DFT results

Q: What does r2SCAN+D3(BJ)-ATM give for LuLiC2O6 in R-3, rhombohedral?
A: The calculated band gap is 5.22 eV.

Task: estimate the PBEsol+DMFT result for Fe3Al2Pb in P-6m2.
Answer: calculated band gap 0.00 eV

As measured, WSi2 (hexagonal, P6222) has a band gap of 0.4 eV (film, thermal gap from intrinsic region above 800 K, metastable phase, sheet resistivity vs temperature).
Q: What does SG4 give for hexagonal tungsten disilicide in P6222, hexagonal?
A: The calculated band gap is 0.00 eV.

Task: estimate the GGA-PBEsol result for full-Heusler AlFe2Nb in Fm-3m, cubic (biaxially strained by +2% in the (110) plane, cell otherwise fixed) (remark: doubtful: the gap is so narrow that the bands may be crossed or inverted).
Answer: calculated band gap 0.05 eV

Task: estimate the HISS result for Hg3MgSeTe3 in R3m, rhombohedral (biaxially strained by +1.6% in the (0001) plane, cell otherwise fixed).
Answer: calculated band gap 0.47 eV

Task: estimate the DD-PBE0 result for Zn4OS3 in P-43m, cubic.
Answer: calculated band gap 2.45 eV

When MoSSe (P3m1) is measured, the optical gap is 1.78 eV (film, 1 layer, 0 K, photoluminescence of the neutral exciton).
Q: What does HISS+SOC give for MoSSe in P3m1, trigonal?
A: The calculated band gap is 0.98 eV.

Q: What does rSCAN give for CuIr5 in P4/mmm, tetragonal?
A: The calculated band gap is 0.00 eV.

Task: estimate the vdW-DF-C09 result for NiLi in R-3m, rhombohedral.
Answer: calculated band gap 0.00 eV

Q: What does SCAN0 give for Ga5P2AsSb2 in I-4m2, tetragonal?
A: The calculated band gap is 1.73 eV.

Task: estimate the HSE06 hybrid DFT result for Mo2LuSi2 in I4/mmm, tetragonal.
Answer: calculated band gap 0.00 eV

Task: estimate the LAK result for ZrSc2N3 in Immm, orthorhombic.
Answer: calculated band gap 0.00 eV

Q: What does DSH give for Ag2BaSiSeS3 in Cm, monoclinic?
A: The calculated band gap is 2.45 eV.

Q: What does DFT-LDA give for MoOBr2Cl2 in P1, triclinic?
A: The calculated band gap is 0.82 eV.

Task: estimate the DD-r2SCANH result for Hf2Ga2O7 in C2/m, monoclinic.
Answer: calculated band gap 5.61 eV

Task: estimate the DD-r2SCANH+SOC result for HPbSeCl in C2/m, monoclinic (+3% (001) biaxial strain).
Answer: calculated band gap 2.76 eV

Task: estimate the HISS result for CuNb in P2/m, monoclinic.
Answer: calculated band gap 0.00 eV

Measurements on MgAl2S4 (Pnma) find an optical gap of 4.33 eV (at 13 K, by optical absorption, on a single crystal).
Q: What does DFT-LDA give for magnesium thioaluminate (MgAl2S4) in R-3m, rhombohedral?
A: The calculated band gap is 1.87 eV.

Task: estimate the GGA-PBEsol result for Zr2CdC in P63/mmc (on the lattice of Zr2InC).
Answer: calculated band gap 0.00 eV

Task: estimate the rSCAN result for ε-titanium monoxide (biaxially strained by +4.5% in the (0001) plane, cell otherwise fixed).
Answer: calculated band gap 0.00 eV

Q: What does GGA-PBEsol give for Hf2N2S in Immm, orthorhombic (uniaxial strain ε = -3.6% along [010])?
A: The calculated band gap is 2.05 eV.

Q: What does HSE06 hybrid DFT give for TaBiS4 in I41/a, tetragonal?
A: The calculated band gap is 1.61 eV.

Task: estimate the HSE06 hybrid DFT result for Mg2SnGeO6 in C2/m.
Answer: calculated band gap 4.19 eV

Q: What does PBEsol+DMFT give for PtTiSSe3 in Pm, monoclinic (biaxially strained by +1.5% in the (100) plane, cell otherwise fixed)?
A: The calculated band gap is 0.39 eV.